the indium gallium sulfide InGaS₂ [P-6m2, no. 187] (+4.5% (0001) biaxial strain) was studied in DFT-LDA, where its average volume per atom equals 24 Å^3/atom.

Within PET-OMat-S (machine-learned potential), VB [Fm-3m] (-2.25% uniaxial strain along [110]) is found to have an average volume per atom of 10 Å^3/atom. As measured, unstrained VB (Cmcm) has a volume of 9.43 Å³/atom (diffraction).

Within r²SCAN+rVV10, GeSn2N4 [I-42d] (at 8 GPa) is found to have an average volume per atom of 12 Å^3/atom.

Within Tersoff (force field), 4H-Ge [P63/mmc] is found to have an average volume per atom of 23 Å^3/atom. As measured, Ge (Fd-3m) has a volume of 22.63 Å³/atom (298 K, diffraction).

Within GGA-PBE, Sc₃BSn [Pm-3m, no. 221] is found to have an average volume per atom of 20 Å^3/atom. Experimentally, it has a volume of 19.10 Å³/atom (diffraction).

the indium telluride InTe [I4/mcm, no. 140] was studied in GGA-PBEsol, where its average volume per atom equals 30 Å^3/atom. In experiments on InTe (Fm-3m), the volume is 29.22 Å³/atom (diffraction).

the Mg-Cd-Pb compound Mg₁₀CdPb [P-62m, no. 189] was studied in PET-OMat-S (machine-learned potential), where its average volume per atom equals 23 Å^3/atom.

Within MACE-MPA-0 (machine-learned potential), Ga2NAs [P3m1] is found to have an average volume per atom of 17 Å^3/atom.

Within r²SCAN, the Li-Pb compound Li₂Pb₅ [P4/mbm, no. 127] is found to have an average volume per atom of 27 Å^3/atom.

the lead niobium oxide PbNbO₃ [Pm-3m, no. 221] was studied in TPSS, where its average volume per atom equals 13 Å^3/atom.

Within GGA-PBEsol, Tl₂CO₃ [C2/m, no. 12] (+4.5% (010) biaxial strain) is found to have an average volume per atom of 18 Å^3/atom.

the lanthanum tantalum oxide LaTaO₄ [Cmmm, no. 65] was studied in r²SCAN, where its average volume per atom equals 15 Å^3/atom. Experiment gives LaTaO4 (Cmc21) a volume of 13.63 Å³/atom (diffraction).

Within r²SCAN+rVV10, α-SnO (+1.5% (001) biaxial strain) is found to have an average volume per atom of 17 Å^3/atom. Measurements on unstrained SnO (P4/nmm) find a volume of 18.13 Å³/atom (296 K, diffraction).

Within GGA-PBEsol, the indium aluminum antimonide In₂AlSb₃ [Imm2, no. 44] is found to have an average volume per atom of 33 Å^3/atom.

the Ni-Ga-Bi compound Ni₂GaBi [Pmn2₁, no. 31] (+0.8% (001) biaxial strain) was studied in GGA-PBE, where its average volume per atom equals 16 Å^3/atom.

Within GGA-PBE, the hafnium molybdenum nitride HfMoN₂ [P3m1, no. 156] is found to have an average volume per atom of 11 Å^3/atom.

Within PBE+D3(BJ), cubic perovskite AgMgF₃ [Pm-3m, no. 221] is found to have an average volume per atom of 12 Å^3/atom.

the Th-Au compound ThAu₂ [P6/mmm, no. 191] was studied in r²SCAN, where its average volume per atom equals 23 Å^3/atom. In the lab, ThAu2 (P6/mmm) shows a volume of 22.25 Å³/atom (diffraction).

fluorite-type NiSi₂ was studied in GFN1-xTB (tight binding), where its average volume per atom equals 15 Å^3/atom. Measurements on it find a volume of 13.17 Å³/atom (diffraction).

the magnesium cobalt nickel carbide Mg₂Co₃Ni₃C₂ [P-4m2, no. 115] (-1.5% (001) biaxial strain) was studied in DFT-LDA, where its average volume per atom equals 10 Å^3/atom.

Within GGA-PBE, the lithium gold germanide Li₂AuGe [F-43m, no. 216] is found to have an average volume per atom of 15 Å^3/atom. When it is measured, the volume is 14.68 Å³/atom (diffraction).

Within rev-vdW-DF2, the indium gallium aluminum nitride In₃Ga₂AlN₆ [Cm, no. 8] (P = 8 GPa) is found to have an average volume per atom of 13 Å^3/atom.

Within SevenNet-0 (machine-learned potential), the lanthanum cobalt titanium oxide La₂CoTiO₆ [Fm-3m, no. 225] is found to have an average volume per atom of 12 Å^3/atom.

Within SevenNet-l3i5 (machine-learned potential), the Ag-Cu-Sn compound Ag₃Cu₉Sn₄ [Pm, no. 6] (ε_[001] = +4.5%, uniaxial) is found to have an average volume per atom of 16 Å^3/atom.